1. AuInSn (space group P4mm), at 4 GPa: PBEsol density of states within about 0.2 eV of the Fermi level 0.396 states/eV per atom
2. Cu2TiSe2Te (space group Imm2): PET-MAD-S 1.6 (machine-learned potential) volume 23.4 Å³/atom
3. Ni5Sn (space group C2/m): LDA density of states within about 0.2 eV of the Fermi level 1.252 states/eV per atom
4. C15 ZrCo2 (space group Fd-3m): EAM (force field) lowest optical phonon at the zone centre (negative if imaginary) 105.1 cm⁻¹
5. HfTa4W5 (space group P4/mmm), +1.2% shear strain between [100] and [001]: WC density of states within about 0.2 eV of the Fermi level 0.894 states/eV per atom
6. Cu5In2 (space group Cccm): PBEsol formation energy -0.01 eV/atom
7. B20 cobalt monosilicide (space group P213), +2% uniaxial strain along [111]: MACE-MPA-0 (machine-learned potential) energy relative to the unstrained cell 4.434 meV/atom, uniaxial stress, positive in tension 6.504 GPa
8. lithiotantite (LiTa3O8): r2SCAN density 8.200 g/cm³, mean distance to the nearest neighbour 1.912 Å, lattice constant a 7.463 Å, lattice constant b 5.045 Å, lattice constant c 15.27 Å, β of the conventional cell 107.3 °; vs observed: a = 7.41, b = 5.1, c = 15.12 Å (rotation and Weissenberg X-ray photographs, on the paper's own axes)